DFT results

At the r²SCAN level, ThCr2Si2-type Ir2Si2Y shows a density of states within about 0.2 eV of the Fermi level of 0.308 states/eV per atom.
At the PBE level, CGe7 in P3m1, No. 156 shows a density of states within about 0.2 eV of the Fermi level of 0.072 states/eV per atom.
At the PBEsol level, PdPt in Imm2, No. 44 (on the lattice of NiPt) shows a density of states within about 0.2 eV of the Fermi level of 1.461 states/eV per atom.
According to WC, P3Rb3Y2 in R-3m, No. 166 has a density of states within about 0.2 eV of the Fermi level of 0.496 states/eV per atom.
At the PBE level, MoNbO4 in I-4m2, No. 119 shows a density of states within about 0.2 eV of the Fermi level of 0.294 states/eV per atom, a spin polarisation near the Fermi level of 53.91 % and a largest spin moment on one atom of 2.047 μB.
At the PBE level, rock-salt CSn shows a density of states within about 0.2 eV of the Fermi level of 0.445 states/eV per atom, a mean Fermi velocity of 6.599 10⁵ m/s, a shear modulus (Hill average) of 98.50 GPa, a Young's modulus (Hill average) of 237.3 GPa, an elastic constant C11 of 242.2 GPa and an elastic constant C12 of 79.51 GPa.
According to PBE+D3(BJ), As2BeGe in P3m1, No. 156 has a density of states within about 0.2 eV of the Fermi level of 0.063 states/eV per atom.
At the TPSS level, Ba2NbO6Sn in I4/m, No. 87 shows a density of states within about 0.2 eV of the Fermi level of 0.185 states/eV per atom.
At the LDA+SOC level, a sheet of MoReS4 (remark: doubtful: the average over energy may be far from the value at the Fermi level itself, and can even change the other way) shows a density of states within about 0.2 eV of the Fermi level of 0.536 states/eV per atom.
At the PBE level, Au3Cd in Pm-3m, No. 221 (at 12 GPa) shows a density of states within about 0.2 eV of the Fermi level of 0.302 states/eV per atom.
At the PBEsol level, hcp Ni in P63/mmc shows a density of states within about 0.2 eV of the Fermi level of 2.054 states/eV per atom, a mean Fermi velocity of 2.084 10⁵ m/s, a spin polarisation near the Fermi level of -83.17 % and a largest spin moment on one atom of 0.653 μB. Experiment gives Ni (Fm-3m) an ordered moment of 0.62 μB (for Ni, neutron scattering).
At the r²SCAN level, AlGa2Mn2 in Cmmm, No. 65 shows a density of states within about 0.2 eV of the Fermi level of 0.454 states/eV per atom, a spin polarisation near the Fermi level of -24.00 % and a largest spin moment on one atom of 3.361 μB.